First-principles data

* Mo3Ni [Pm-3m]: DFT-PBEsol unit-cell parameter a 3.830 Å, ρ_calc 10.25 g/cm^3, mean nearest-neighbor separation 2.708 Å
* Al3NP2 [P3m1], +0.8% biaxial strain in the (11-20) plane: DFT-r2SCAN unit-cell parameter a 3.626 Å, c-axis lattice parameter 9.030 Å, ρ_calc 2.552 g/cm^3, mean nearest-neighbor separation 2.132 Å, minimum distance from N to its nearest neighbors 1.898 Å, longest N–X distance (X = first-shell neighbor) 2.189 Å
* trigonal AlIn2N3 [P-3m1]: DFT-PBEsol unit-cell parameter a 3.148 Å, c-axis lattice parameter 7.798 Å, ρ_calc 7.411 g/cm^3, mean nearest-neighbor separation 2.201 Å, minimum distance from N to its nearest neighbors 2.122 Å, longest N–X distance (X = first-shell neighbor) 2.310 Å
* Cr3Si-type Nb3Sb, at 9 GPa: DFT-PBEsol unit-cell parameter a 5.161 Å, ρ_calc 9.676 g/cm^3, mean nearest-neighbor separation 2.657 Å, minimum distance from Nb to its nearest neighbors 2.580 Å, longest Nb–X distance (X = first-shell neighbor) 3.160 Å, dilatation ΔV/V -4.284 %; vs experiment: Nb3Sb (β-W, Pm-3n) at ambient pressure: a = 5.263 Å, density 8.83 g/cm³
* tetragonal NiZr2 [I4/mcm]: DFT-PBEsol unit-cell parameter a 6.423 Å, c-axis lattice parameter 5.145 Å, ρ_calc 7.546 g/cm^3, mean nearest-neighbor separation 2.675 Å, minimum distance from Ni to its nearest neighbors 2.572 Å, longest Ni–X distance (X = first-shell neighbor) 2.726 Å; vs experiment: a = 6.509, c = 5.259 Å (303 K, powder XRD), density 7.234 g/cm³ (single crystal, 293 K)
* tetragonal Co2LaB2 [I4/mmm], +3% uniaxial strain along [001]: DFT-PBEsol unit-cell parameter a 3.535 Å, c-axis lattice parameter 10.44 Å, ρ_calc 7.087 g/cm^3, mean nearest-neighbor separation 2.184 Å, minimum distance from La to its nearest neighbors 3.049 Å, longest La–X distance (X = first-shell neighbor) 3.535 Å; vs experiment: unstrained Co2LaB2 (I4/mmm): a = 3.619 Å (298 K)
* rhombohedral B2AsSb [R3m], -1.5% uniaxial strain along [0001]: DFT-PBEsol unit-cell parameter a 3.550 Å, c-axis lattice parameter 17.13 Å, ρ_calc 5.817 g/cm^3, mean nearest-neighbor separation 2.105 Å, minimum distance from Sb to its nearest neighbors 2.195 Å, longest Sb–X distance (X = first-shell neighbor) 2.245 Å
* rock-salt CaTe [Fm-3m], at 2 GPa: DFT-PBEsol unit-cell parameter a 6.204 Å, ρ_calc 4.663 g/cm^3, mean nearest-neighbor separation 3.102 Å, minimum distance from Ca to its nearest neighbors 3.102 Å, longest Ca–X distance (X = first-shell neighbor) 3.102 Å, dilatation ΔV/V -4.371 %; vs experiment: CaTe (B1, Fm-3m) at ambient pressure: density 4.33 g/cm³; CaTe (rock-salt, Fm-3m) at ambient pressure: a = 6.34 Å (298 K)
* tetragonal GeSi3 [P-4m2]: DFT-PBEsol unit-cell parameter a 3.888 Å, c-axis lattice parameter 5.494 Å, ρ_calc 3.136 g/cm^3, mean nearest-neighbor separation 2.372 Å, minimum distance from Si to its nearest neighbors 2.363 Å, longest Si–X distance (X = first-shell neighbor) 2.398 Å
* trigonal AlBP2 [P3m1], -1% biaxial strain in the (11-20) plane: DFT-PBEsol unit-cell parameter a 3.464 Å, c-axis lattice parameter 5.929 Å, ρ_calc 2.668 g/cm^3, mean nearest-neighbor separation 2.065 Å, minimum distance from P to its nearest neighbors 1.965 Å, longest P–X distance (X = first-shell neighbor) 2.349 Å
* hexagonal lithium phosphide [P63/mmc], -1% biaxial strain in the (0001) plane: DFT-PBEsol unit-cell parameter a 4.159 Å, c-axis lattice parameter 7.511 Å, ρ_calc 1.529 g/cm^3, minimum distance from P to its nearest neighbors 2.401 Å, strain along the (0001) plane normal 0.076 %; vs experiment: unstrained Li3P (Na3As type, P63/mmc): a = 4.26, c = 7.58 Å; unstrained Li3P (hexagonal, P63/mmc): density 1.43 g/cm³
* rock salt barium sulphide: DFT-PBEsol unit-cell parameter a 6.331 Å, ρ_calc 4.433 g/cm^3, mean nearest-neighbor separation 3.166 Å, average distance between S and its 6 nearest neighbours 3.166 Å; vs experiment: a = 6.35 Å (rock salt, 298 K), density 4.25 g/cm³
* rutile magnesium fluoride: DFT-PBEsol unit-cell parameter a 4.641 Å, c-axis lattice parameter 3.064 Å, ρ_calc 3.135 g/cm^3, mean nearest-neighbor separation 1.991 Å, minimum distance from F to its nearest neighbors 1.991 Å, longest F–X distance (X = first-shell neighbor) 2.003 Å; vs experiment: a = 4.621 Å (tetragonal), density 3.18 g/cm³ (sellaite)
* tetragonal RhLaSi3 [I4mm]: DFT-PBEsol unit-cell parameter a 4.239 Å, c-axis lattice parameter 9.790 Å, ρ_calc 6.154 g/cm^3, mean nearest-neighbor separation 2.519 Å; vs experiment: a = 4.269, c = 9.829 Å (BaNiSn3 type, powder x-ray diffraction)
* tetragonal PtRuZrSi2 [I-4m2]: DFT-PBEsol unit-cell parameter a 3.936 Å, c-axis lattice parameter 9.915 Å, ρ_calc 9.590 g/cm^3, mean nearest-neighbor separation 2.471 Å
* tetragonal ZnSr2N2 [I4/mmm]: DFT-r2SCAN unit-cell parameter a 3.858 Å, c-axis lattice parameter 12.81 Å, ρ_calc 4.679 g/cm^3, mean nearest-neighbor separation 2.116 Å; vs experiment: a = 3.857, c = 12.935 Å (diffraction)